First-principles data

ReSTe [F-43m, #216], Re-site Sn, substituted fraction x = 1/16 by HSE06 hybrid DFT (remark: doubtful: the moment doesn't fit the electron count, so bands are partly filled on this k-mesh) → computed widest band gap in the vicinity of the Fermi level 0.356 eV, computed ε(lowest unoccupied) − ε(highest occupied) 0.000 eV, net magnetic moment of the simulation cell (spin only) 1.75 μ_B, largest local magnetic moment (spin contribution) 0.482 μ_B
Au4Ag3Bi [Pmma], Cd substituting for Au (site 1 of 2), 1 in 16 by DFT (PBEsol) → DOS within ~0.4 eV of EF 0.280 states/eV per atom
Hf₂ZrNbN₄(11-20) surface [P-6m2], 4.6-Å-thick slab by HSE06 hybrid DFT → DOS within ~0.2 eV of EF 0.522 states/eV per atom
Ca₃Bi₃As₂PSeS₂ [P1] by DFT (PBEsol) (remark: doubtful) → ⟨ε∞⟩ 13.99, long-wavelength refractive index n∞ averaged over polarisation directions 3.740
ZrPt₇Ge₂ [I4/mmm] by MACE-MPA-0 (machine-learned potential) → bulk modulus B0 193 GPa
CoSi₄ [I4/mmm] by r²SCAN+rVV10 → DOS within ~0.4 eV of EF 0.242 states/eV per atom
Ta₂O₅ [Cmmm], point defect Ge_O (site 1 of 3), substitution level 1/20 by HSE06 hybrid DFT → computed widest band gap in the vicinity of the Fermi level 2.076 eV, computed ε(lowest unoccupied) − ε(highest occupied) 0.000 eV; vs expt.: undoped Ta2O5 (phase not stated): band gap 4.0 eV (approximate)
ε-Fe₅Al₈, point defect Au_Al (12-fold site), substitution level 1/16 by HSE06 hybrid DFT → DOS within ~0.4 eV of EF 0.265 states/eV per atom, spin polarization around the Fermi energy -9.48 %, largest local magnetic moment (spin contribution) 2.708 μ_B
CaAuAs [P31m], point defect V_Au×, 27-atom supercell by r2SCAN meta-GGA → average displacement of first-nearest-neighbor atoms away from the defect site -0.017 Å, greatest distance moved by any host atom 0.126 Å
Hf₆GaSb₂ [P-62m] by r2SCAN meta-GGA → stiffness matrix element C33 168.8 GPa, stiffness matrix element C44 76.17 GPa, VRH Poisson's ratio 0.280, vL (polycrystal) 4.226 km s⁻¹, speed of sound (shear waves, polycrystal) 2.337 km s⁻¹, θD^el 280.6 K
CsRbAg₂HfSe₄ [P2], point defect Hf_Ag× (site 2 of 2), 36-atom supercell, referenced to the pure elements by r2SCAN meta-GGA → E_form 0.77 eV
Ga₂O₃ [P6₃/mmc], point defect Fᵢ×, 40-atom supercell by HSEsol → computed widest band gap in the vicinity of the Fermi level 1.909 eV, computed ε(lowest unoccupied) − ε(highest occupied) 1.909 eV, net magnetic moment of the simulation cell (spin only) 1 μ_B, largest local magnetic moment (spin contribution) 0.653 μ_B; vs expt.: undoped Ga2O3 (beta, monoclinic, C2/m): band gap 4.85 eV
Co₃Zn(110) surface [P4/mmm], 5.3-Å-thick slab by DFT (PBEsol) → work function φ 4.80 eV
ordered CdSe₀.₆Te₀.₄ [Imm2] by r2SCAN meta-GGA → enthalpy of formation -0.67 eV atom⁻¹
CaAlGaB₂O₇ [R3c] by MACE-MPA-0 (machine-learned potential) → enthalpy of formation -2.78 eV atom⁻¹
Mg₃HgTeSe₃ [R3m] by PET-OMat-S (machine-learned potential) → speed of sound (shear waves, polycrystal) 1.792 km s⁻¹, θD^el 193.8 K